DFT results

r2SCAN+rVV10 run on Pd3Se6S2 in R-3 finished: density = 6.43 g/cc, energy relative to competing phases = 23 meV per atom, cohesive energy = 3.49 eV/atom, DOS at the Fermi level = 0.38 per eV per atom
DFT-r2SCAN run on IrCu3 in P4/nmm finished: formation energy from the elements = 0.0 eV/atom
r2SCAN+rVV10 run on Bi3ScS6 in R-3, (21-34) surface finished: surface formation energy = 0.5 J m⁻²
DFT-r2SCAN run on Ga3Pa in P6_3/mmc, (0001)-oriented surface finished: vacuum work function = 3.7 eV
r2SCAN+rVV10 run on CdTl3ICl4 in C2/m, (60-1)-oriented surface (remark: perhaps lowered by a distortion) finished: surface formation energy = 0.2 J m⁻²
DFT-r2SCAN run on Na5Ta12N20 in C2/m finished: bulk modulus K = 145 GPa
r2SCAN+rVV10 run on Ga2LiTe4 in R-3m, (0001)-oriented surface finished: vacuum work function = 4.8 eV
DFT-r2SCAN run on Gd2Zr2O7 (gadolinium zirconate) in Ama2 finished: elastic shear modulus = 88 GPa, Young's modulus (Y) = 224 GPa; vs experiment: Gd2Zr2O7 (Fd-3m): shear modulus = 92 GPa (ultrasonic pulse-echo); Gd2Zr2O7 (phase not stated): Young's modulus = 234.3 GPa (298 K)
the study of a defect in HSE06 (with r2SCAN+rVV10's lattice and size correction) run on GeSeS in C2/c, sulfur-site vacancy (V_S) finished: donor level below the CBM (HSE06) = 2.47 eV, acceptor transition level of the defect above the valence band maximum (HSE06) = 2.25 eV
DFT-HSE06 run on BaNb2O4 in P63/mmc finished: calculated band-gap energy = 1.2 eV
r2SCAN0 run on Er8BeAl7O24 in P1 finished: volume = 10 Å³/atom
r2SCAN+rVV10 run on Hf8CsSb4Te8 in P-6m2 finished: density = 6.98 g/cc, energy relative to competing phases = 35 meV per atom, cohesive energy = 4.92 eV/atom, DOS at the Fermi level = 0.44 per eV per atom
DFT-r2SCAN run on VTi2AlO6 in R3 finished: elastic shear modulus = 102 GPa, Young's modulus (Y) = 266 GPa
r2SCAN+rVV10 run on SbTe2 in C2/m finished: bulk modulus K = 20 GPa
DFT-r2SCAN run on CrB-type strontium monogermanide (remark: another defect is cheaper) finished: formation energy of the most stable exchange antisite pair = 4.37 eV
DFT-r2SCAN run on Ti4NiMg3N8 in R-3m finished: maximum atomic magnetic moment μ_max = 1.49 Bohr magnetons, volume magnetization μ0M = 0.00 T, magnetic energy difference ΔE = E_other − EFM (lowest-energy other order) = -33 meV per magnetic atom
DFT-r2SCAN run on CaTb3Y12N16 in R3m (remark: 4f moments left out) finished: magnetization M = 0.0 μ_B/atom
DFT-r2SCAN run on Hf2CN in I4_1/amd, isolated Cu solute atom finished: enthalpy of solution of Cu = 2.15 eV, solution enthalpy ΔH_sol of Cu at the solid solubility limit = 2.15 eV, ΔV_rel(Cu) = -0.1 Å3, heat of solution at saturation minus that from the element = 0.00 eV
r2SCAN+rVV10 run on Ga31HfSb32 in P-43m (remark: the magnetic order is undecided) finished: magnetization M = 0.0 μ_B/atom
DFT-r2SCAN run on Ga2Co2Ta3 in I4/mmm (remark: the magnetic order is undecided) finished: magnetization M = 0.0 μ_B/atom
r2SCAN+rVV10 run on Mg3Se2S in P-3m1 finished: density = 3.78 g/cc, energy relative to competing phases = 12 meV per atom, cohesive energy = 3.85 eV/atom
DFT-r2SCAN run on Ba4W3S7 in Fm-3m, neutral S vacancy finished: total magnetic moment difference (cell with one vacancy minus perfect cell) = 0.00 Bohr magnetons
r2SCAN+U run on Cr4Sb2O9 in C2/c finished: density = 5.59 g/cc, energy relative to competing phases = 21 meV per atom
DFT-r2SCAN run on MgRb2P2S6 in Pnnm finished: electronic dielectric permittivity εel (r2SCAN meta-GGA) = 3.80
DFT-r2SCAN run on Pb2TiO4 in P42/mbc finished: density = 7.69 g/cc, energy relative to competing phases = 20 meV per atom, cohesive energy = 5.25 eV/atom
r2SCAN+rVV10 run on Ac2BaGeSe2 in P6_3/mmc finished: formation energy from the elements = -1.8 eV/atom
HSE06+D3 run on orthorhombic thallium iodide finished: volume = 37 Å³/atom; vs experiment: volume = 38.86 Å³/atom (diffraction)
DFT-PBEsol run on LaCaGe3 in Cmcm finished: elastic shear modulus = 27 GPa, Young's modulus (Y) = 71 GPa
DFT-HSE06 run on ZnPSe2S in P-1 finished: calculated smallest direct band-gap energy Eg,dir = 3.34 eV, density = 3.57 g/cc, energy relative to competing phases = 8 meV per atom
r2SCAN+rVV10 run on SnTh4Y2Se12 in C2/m finished: elastic shear modulus = 15 GPa, Young's modulus (Y) = 39 GPa
DFT-PBEsol run on VTi4N5 in C2/m finished: elastic shear modulus = 197 GPa, Young's modulus (Y) = 485 GPa
DFT-HSE06 run on CaHfO3 (calcium hafnate) in R-3 finished: calculated band-gap energy = 6.7 eV